## In4TeSe2S (space group P3m1), -3.6% [1-100] uniaxial strain
SevenNet-l3i5+D3(BJ) (machine-learned potential) results
E_strain: 4.653 meV per atom
tension-positive uniaxial stress: -1.323 GPa

## Mg7V (space group I4/mmm), under biaxial strain of -2.4% in the (110) plane
PET-OMat-S (machine-learned potential) results
remark: doubtful
E_strain: 3.072 meV per atom
average in-plane normal stress (+ tensile, − compressive): -1.075 GPa

## Ga6P4SbAs (space group Pm)
HSE06@PBE results
calculated band gap: 1.23 eV

## Sn3ZnO4 (space group Pmm2), under biaxial strain of -1.5% in the (001) plane
PBE+D3(BJ) results
atomic volume: 16.9 Å3/atom

## Ti2NbN3 (space group C2/m), -3% biaxial strain in the (001) plane
PBEsol results
largest Ti–ligand distance in the first coordination shell: 2.123 Å
strain along the (001) plane normal: 2.764 %

## B1 hafnium(III) nitride, under biaxial strain of +0.75% in the (001) plane
MACE-MPA-0 (machine-learned potential) results
lowest zone-center optical phonon frequency (negative if imaginary): 383.6 1/cm

## YGa2 (space group P6/mmm)
PBEsol results
atomic volume: 20.4 Å3/atom
expt.: volume 21.05 Å³/atom (diffraction)

## VWN2 (space group Pmm2)
PBEsol results
E_form: -0.91 eV atom⁻¹